- cupric telluride (CuTe) in Fm-3m: rSCAN average DOS within approximately ±0.2 eV of the Fermi level 0.484 states/eV per atom, mean Fermi velocity ⟨v_F⟩ 9.523 10⁵ m/s
- GeHfO4 in P63mc: r2SCAN+D3(BJ) volume 25.1 Å^3/atom; vs expt.: GeHfO4 (I41/a): volume = 10.34 Å³/atom (diffraction)
- Fe3NiN in Pm-3m: DFT-PBEsol (remark: doubtful: the result may have an error that comes from the set-up or the analysis) highest spin magnetic moment among all atomic sites 2.116 Bohr magnetons
- YSc6InN8 in Pm: SevenNet-l3i5 (machine-learned potential) formation energy per atom -1.62 eV/atom
- La3Ni20P6 in Fm-3m: DFT-PBE formation energy per atom -0.50 eV/atom
- Sn4S5Se3 in Cm, Cm-ordered, unlike-pair fraction 50%: DFT (LDA) volume 22.7 Å^3/atom
- Zn3Bi in I4/mmm: AM05 average DOS within approximately ±0.2 eV of the Fermi level 0.288 states/eV per atom, mean Fermi velocity ⟨v_F⟩ 13.81 10⁵ m/s
- In3BP4 in P-43m: GFN1-xTB (tight binding) bulk elastic modulus 79 GPa
- La2RuCuSb4 in P-4m2, biaxially strained by -0.5% in the (100) plane: DFT-PBE average DOS within approximately ±0.2 eV of the Fermi level 0.729 states/eV per atom, spin polarisation in the vicinity of the Fermi level 1.42 %, highest spin magnetic moment among all atomic sites 0.220 Bohr magnetons, strain energy 0.404 meV atom⁻¹, average in-plane normal stress (+ tensile, − compressive) -0.478 GPa
- ScInAl2N4 in Pm, +0.5% biaxial strain in the (100) plane: SCAN calculated lowest direct bandgap 2.652 eV
- In3AlAs2Bi2 in Cm: DFT-r2SCAN (remark: doubtful: it includes the strain energy of another functional's geometry) formation energy per atom -0.21 eV/atom
- Ba2ZrTiO6 in Fm-3m, at 2.5 GPa: DFT-PBE (remark: without LO-TO splitting) highest optical phonon frequency at Γ 767 1/cm